HSE gives Ge2SnS2Te [P3m1, #156] a computed Eg (direct) of 0.734 eV.

GGA-PBEsol gives Sc2Se3 [Pnma, #62] a shear modulus (VRH average) of 31.79 GPa, a Hill Young's modulus EH of 83.97 GPa, a Poisson's ratio (Hill) of 0.321, an isotropic aggregate VP of 4.769 km s⁻¹, an aggregate shear-wave velocity VS of 2.449 km s⁻¹ and a θD from the mean sound velocity of 298.5 K.

GGA-PBEsol predicts that MoIrGe [Imma, #74] has a volume of 14.7 Å³ per atom.

HSE gives rhombohedral BaBiO3 (under biaxial strain of +0.75% in the (11-20) plane) a volume of 16.5 Å³ per atom. In the lab, unstrained BaBiO3 (R-3) shows a volume of 16.52 Å³/atom (diffraction).

PET-OMat-S (machine-learned potential) gives V2S5 [C2/c] (on the lattice of Ta2S5) (remark: without LO-TO splitting) a highest-frequency Γ mode without LO–TO splitting of 451 cm⁻¹.

HISS+SOC predicts that VPd [P4/mmm, #123] has a lowest zone-center optical phonon frequency (negative if imaginary) of 171.0 cm⁻¹.

r²SCAN gives CdZn4Se4Te [R3m, #160] (+1.6% biaxial strain in (11-20), no Poisson relaxation) (remark: doubtful: the gap is so narrow that the bands may be crossed or inverted) a computed Eg (direct) of 0.099 eV.

GGA-PBEsol predicts that Sc4As3Te [Cmmm] has an aggregate shear-wave velocity VS of 3.242 km s⁻¹ and a θD from the mean sound velocity of 388.5 K.

r²SCAN gives W4Si3C [Fmm2, #42] a mass per unit volume of 12.48 g cm⁻³, a mean nearest-neighbor separation of 2.371 Å, a lattice constant a of 6.152 Å, a unit-cell edge length b of 6.653 Å, a c-axis length of 10.81 Å and a mean interatomic distance between carbon and its 6 nearest neighbouring atoms of 2.361 Å.

GGA-PBEsol predicts that BaRhSiO6 [P312, #149] has a computed E_gap of 0.00 eV.

HSE gives MnPd2Pb [Fm-3m, #225] (under biaxial strain of +2.4% in the (001) plane) a computed E_gap of 0.00 eV.

GGA-PBEsol gives Zr4PtZn [Cmmm] an E_f of -0.45 eV atom⁻¹.

r²SCAN gives K2HfTaO6 [Fm-3m, #225] a lattice constant a of 8.141 Å, a mass per unit volume of 6.570 g cm⁻³ and a mean nearest-neighbor separation of 2.175 Å.

PET-MAD-S 1.6 (machine-learned potential) predicts that Pb3Zn2S4Te [R3m, #160] has an E_f of -0.58 eV atom⁻¹.

LDA predicts that NaAgF6 [R-3m] (at 1.5 GPa) (remark: without LO-TO splitting) has a highest-frequency Γ mode without LO–TO splitting of 636 cm⁻¹.

r²SCAN gives BaZn2AgGe [I4mm, #107] a mass per unit volume of 6.689 g cm⁻³, a mean nearest-neighbor separation of 2.784 Å, a lattice constant a of 4.437 Å, a c-axis length of 11.31 Å and an average distance from the Zn site to its 4 nearest neighbors of 2.639 Å.